DFT results

Within DFT (r2SCAN), CsLaSeTe (space group R3m) is found to have a lowest optical-branch frequency at the BZ center (negative for an imaginary mode) of 50.97 cm^-1, an average high-frequency dielectric constant of 5.168, a direction-averaged n(0) of 2.273 and a n$_e$ − n$_o$ of -0.253.
Within PET-OMat-S (machine-learned potential), Rb$_3$K$_3$TeS$_2$Se$_3$ (space group R3) (uniaxial ε_[1$\bar{1}$00] = +1.5%, ε$_⊥$ = 0) is found to have a lowest optical-branch frequency at the BZ center (negative for an imaginary mode) of 31.93 cm^-1.
Within DFT (PBEsol), Cs$_2$TlVSe$_4$ (space group I$\bar{4}$2m) (pressurized to 2 GPa) is found to have a lowest optical-branch frequency at the BZ center (negative for an imaginary mode) of 34.59 cm^-1, an average high-frequency dielectric constant of 6.801 and a direction-averaged n(0) of 2.608.
Within DFT (r2SCAN), Sc$_2$In$_2$AlN$_5$ (space group R$\bar{3}$m) (pressurized to 4.5 GPa) is found to have a lowest optical-branch frequency at the BZ center (negative for an imaginary mode) of 100.5 cm^-1, a directionally averaged lattice thermal conductivity κ$_L$ at 300 K of 10.23 W/mK, a phonon thermal conductivity κ$_{ph}$ in the plane normal to c at 300 K of 11.54 W/mK, a κ$_L$ along the c axis at 300 K of 7.612 W/mK and a lattice thermal conductivity (κ$_{xx}$ + κ$_{yy}$ + κ$_{zz}$)/3 at 300 K with one isotope per element of 10.24 W/mK.
Within SevenNet-0 (machine-learned potential), HfPdGe$_2$ (space group P4/mmm) is found to have a lowest optical-branch frequency at the BZ center (negative for an imaginary mode) of 62.78 cm^-1.
Within DFT (PBEsol), Ba$_2$LaNbO$_6$ (space group C2/m) (under uniaxial strain of +2% in the [100] direction) is found to have a lowest optical-branch frequency at the BZ center (negative for an imaginary mode) of 37.89 cm^-1.
HfZrV$_2$Ge$_2$ (space group I4mm) was studied in hybrid DFT (HSE06), where its lowest optical-branch frequency at the BZ center (negative for an imaginary mode) equals 116.0 cm^-1.
Within DFT (PBEsol), Hg$_2$Zn$_3$S$_2$Te$_3$ (space group R3m) (+0.5% equibiaxial strain in (10$\bar{1}$0)) is found to have a lowest optical-branch frequency at the BZ center (negative for an imaginary mode) of 19.22 cm^-1.
Within DFT (r2SCAN), CuHfAs$_2$ (space group R$\bar{3}$m) is found to have a lowest optical-branch frequency at the BZ center (negative for an imaginary mode) of 14.60 cm^-1.
SrCa$_2$PbTeSe$_3$ (space group Pm) was studied in DFT (r2SCAN), where its lowest optical-branch frequency at the BZ center (negative for an imaginary mode) equals 34.26 cm^-1.
Within HSE06+D3, RhBr$_3$ (space group C2/m) (pressurized to 4 GPa) is found to have a lowest optical-branch frequency at the BZ center (negative for an imaginary mode) of 80.88 cm^-1.
WRuCo$_2$ (space group I$\bar{4}$m2) was studied in DFT (r2SCAN), where its lowest optical-branch frequency at the BZ center (negative for an imaginary mode) equals 157.4 cm^-1.
Within PET-OMat-S (machine-learned potential), Na$_2$LiAlI$_4$ (space group I4/mmm) is found to have a lowest optical-branch frequency at the BZ center (negative for an imaginary mode) of -93.18 cm^-1.
Sn2GeSi (space group P-6m2) was studied in HSE12s, where its lowest optical-branch frequency at the BZ center (negative for an imaginary mode) equals 40.58 cm^-1.
Within PET-OMat-S (machine-learned potential), Sc2Zr2CoNiZn2 (space group I4mm) is found to have a lowest optical-branch frequency at the BZ center (negative for an imaginary mode) of 77.89 cm^-1.
stannite Cu$_2$ZnSnS$_4$ (under uniaxial strain of +1.5% in the [100] direction) was studied in DFT (r2SCAN), where its lowest optical-branch frequency at the BZ center (negative for an imaginary mode) equals 74.18 cm^-1, its directionally averaged lattice thermal conductivity κ$_L$ at 300 K equals 9.589 W/mK, its phonon thermal conductivity κ$_{ph}$ in the plane normal to c at 300 K equals 10.06 W/mK, its κ$_L$ along the c axis at 300 K equals 8.645 W/mK and its lattice thermal conductivity (κ$_{xx}$ + κ$_{yy}$ + κ$_{zz}$)/3 at 300 K with one isotope per element equals 9.707 W/mK. In experiments on unstrained Cu2ZnSnS4 (I-42m), the thermal conductivity is 3 W/(m K) (300 K, measured total conductivity of a poor electrical conductor).